Calculated properties

crystal; symmetry; functional; cell volume per atom [Å³/atom]; observed
hexagonal O4 Si1 Zr1; P6₃mc; PBE; 23.9; O4 Si1 Zr1 (I41/amd): volume 10.91 Å³/atom (diffraction)